CuI (space group C2/m) / HSE06+D3 / atomic volume: 25 Å^3/atom [experiment: CuI (F-43m): volume = 29.08 Å³/atom (diffraction)]
Ba₂La₂Bi₃ (space group R3̄m, no. 166) / r2SCAN+rVV10 / atomic volume: 46 Å^3/atom
KAuSe (space group Pmma, no. 51) / r²SCAN / atomic volume: 30 Å^3/atom [experiment: KAuSe (Cmcm): volume = 29.27 Å³/atom (diffraction)]
anti-Ruddlesden–Popper Ba₄As₂O (space group I4/mmm, no. 139) / r²SCAN / atomic volume: 33 Å^3/atom
Ti₂VAu (space group P4₂/mmc, no. 131) / r2SCAN+rVV10 / atomic volume: 16 Å^3/atom
Rb₂Li₂TiS₄ (space group C222, no. 21) / HSE06 / atomic volume: 26 Å^3/atom
InSbTe₂ (space group I4₁/amd, no. 141) / r²SCAN / atomic volume: 31 Å^3/atom
Tl4HgI2Cl4 (space group P4/mnc) / r2SCAN+rVV10 / atomic volume: 31 Å^3/atom
CaY₂C₆ (space group C2/m, no. 12) / r²SCAN / atomic volume: 14 Å^3/atom
Zr5RuSn2 (space group I4/mcm) / r2SCAN+rVV10 / atomic volume: 22 Å^3/atom
La₂NiBi₄ (space group Amm2, no. 38), no spin / r2SCAN+rVV10 / atomic volume: 29 Å^3/atom
BaNiGeN (space group P4/nmm) / r²SCAN / atomic volume: 18 Å^3/atom
sodium trihydroxozincate (NaZn(OH)₃) (space group P4₂bc, no. 106) / r²SCAN / atomic volume: 9 Å^3/atom
LaPt₂B (space group P6₂22, no. 180) / r²SCAN / atomic volume: 18 Å^3/atom [experiment: volume = 17.38 Å³/atom (diffraction)]
Li₂CoO₃ (space group C2/m, no. 12) / HSE06 / atomic volume: 8 Å^3/atom
KAsS₂ (space group Cc, no. 9) / r2SCAN+rVV10 / atomic volume: 31 Å^3/atom
CaHg₂B₆O₁₂ (space group C2, no. 5) / HSE06 / atomic volume: 12 Å^3/atom
potassium tribromide (KBr₃) (space group Pnnm, no. 58) / r2SCAN+rVV10 / atomic volume: 33 Å^3/atom
Cs2CaCl4 (space group I4/mmm) / r2SCAN+rVV10 / atomic volume: 35 Å^3/atom
BaTeS₂ (space group P4̄2₁m, no. 113) / r²SCAN / atomic volume: 28 Å^3/atom
K₂PdH₅ (space group I4/mmm, no. 139) / r2SCAN+rVV10 / atomic volume: 16 Å^3/atom
CaBiI (space group Cmcm, no. 63) / r2SCAN+rVV10 / atomic volume: 36 Å^3/atom
AcTcSi (space group P4/nmm, no. 129) / r²SCAN / atomic volume: 24 Å^3/atom
K₃Nb₃MoO₁₂ (space group R3m, no. 160) / r²SCAN / atomic volume: 13 Å^3/atom
Li₂MgSb (space group F4̄3m, no. 216) / r²SCAN / atomic volume: 21 Å^3/atom
silver iodide (AgI) (space group Fm3̄m, no. 225) / r2SCAN+rVV10 / atomic volume: 28 Å^3/atom [experiment: AgI (P6mm): volume = 34.45 Å³/atom (diffraction)]
LuYB₄ (space group P6/mmm, no. 191) / r²SCAN / atomic volume: 12 Å^3/atom
NbPdSi (space group Pnma) / r²SCAN / atomic volume: 15 Å^3/atom
Ca₃Cu₂Al₂As₄ (space group R3̄m, no. 166) / r2SCAN+rVV10 / atomic volume: 21 Å^3/atom
Li₂NiP₂ (space group P4/mbm, no. 127) / r²SCAN / atomic volume: 13 Å^3/atom
TcRhGa2 (space group Fm-3m) / r²SCAN / atomic volume: 14 Å^3/atom
YCuTe₂ (space group P6₃mc, no. 186) / HSE06+D3 / atomic volume: 27 Å^3/atom